DFT results

PET-OMat-S (machine-learned potential) gives a neutral S-on-In antisite defect in InS (C2/m, #12) (+1% biaxial (001) strain, 36-atom supercell, In-rich conditions) (remark: doubtful: it includes the strain energy of another functional's geometry) a defect formation energy of 3.2 eV.
DFT-PBE predicts that the (11-20) surface of FeSb (P63/mmc, #194) (8.0 Å thick film) has an average DOS within approximately ±0.2 eV of the Fermi level of 1.278 states/eV per atom, a spin polarization near the Fermi level of -61.96 % and a largest atomic spin magnetic moment of 2.315 μB.
PET-OMat-S (machine-learned potential) predicts that the neutral Zr vacancy in Zr2Ta5C7 (C2/m, #12) (28 atoms per supercell, pure elements as reference) has a defect formation energy of 5.1 eV.
DFT-PBEsol predicts that a (001) film of Co3Se4 (about 11 Å thick, with Te for the outermost Se) has a ⟨dNN⟩ of 2.303 Å, a geometric thickness (center to center of the outermost atoms) of 10.27 Å and a minimum distance d_min from a substitution site to any atom in the rest of the slab of 2.418 Å.
r2SCAN+D3(BJ) predicts that a 2D slab of SnO2 (P-3m1, #164) (3L) has an ionization potential (IP) of 8.7 eV. Experimentally, SnO2 (P42/mnm) has an ionisation energy of 8.6 eV.
DFT-PBE predicts that the (11-20) surface of Pb2SeTe (R-3m, #166) (8.8 Å thick film) has a computed bandgap energy of 0.9 eV. Experimentally, bulk PbSe0.5Te0.5 (alloy, Fm-3m) has a band gap of 0.3 eV (300 K, optical gap).
DFT-PBEsol predicts that a Ga atom occupying an Al lattice site (next to 8 Al and 4 Cu) in CuAl3 (C2/m, #12) (sublattice concentration 1/27) has a substitutional energy of 0.0 eV.
PET-OMat-S (machine-learned potential) gives a Hg atom occupying an Ag lattice site in anti-CdI2-type Ag2O (sublattice concentration 1/18) a substitutional energy of -0.3 eV.
PBE+D3(BJ) gives PbSiCS (R3m, #160) a computed bandgap energy of 0.5 eV.
DFT-PBE gives BaCaRu2O6 (Fm-3m) a bulk modulus K of 158 GPa.
PBE+D3(BJ) predicts that the neutral Se vacancy (site 2 of 4) in W3MoSe8 (P-6m2, #187) (simulation box of 36 atoms) has a mean radial displacement of the defect's first coordination shell (positive outward) of -0.077 Å and a largest displacement of a host atom of 0.087 Å.
DFT-PBEsol predicts that SrPt2 (Fd-3m, #227) has an average DOS within approximately ±0.4 eV of the Fermi level of 0.559 states/eV per atom.
HSE06@PBE gives the (110) surface of sinoite (Si2N2O) (18.9 Å thick film) a computed minimum direct energy gap of 5.483 eV.
MACE-MPA-0 (machine-learned potential) predicts that Cd4SO3 (Pm-3m, #221) has a Debye temperature from elastic wave velocities of 321.4 K.
r2SCAN+D3(BJ) gives Li substituting for Na in Na2O (Fm-3m) (1 in 32) a substitutional energy of -0.4 eV.
MACE-MPA-0 (machine-learned potential) gives Ni4Si3Ge (Pm) a heat of formation of -0.5 eV per atom.